When InScAl2N4 (Pm) is calculated with PBE, the electron effective mass m* is 0.25 m_e.

When V3Co3C (Fd-3m) is calculated with PBE, the largest local spin magnetic moment μ_spin is 0.000 μB.

When Si11GeN16 (P1) is calculated with r²SCAN, the a-axis lattice constant is 5.646 angstrom, the lattice constant b is 7.780 angstrom, the unit-cell parameter c is 7.783 angstrom, the calculated density is 3.394 g/cm^3, the average nearest-neighbor distance is 1.730 angstrom and the minimum first-shell distance around N is 1.712 angstrom.

When Ba2ZrTiO6 (Fm-3m) (+1% uniaxial strain along [001]) is calculated with TPSS, the calculated electronic band gap is 2.4 eV. When unstrained Ba2ZrTiO6 (alloy, Pm-3m) is measured, the band gap is 3.3 eV (diffuse reflectance).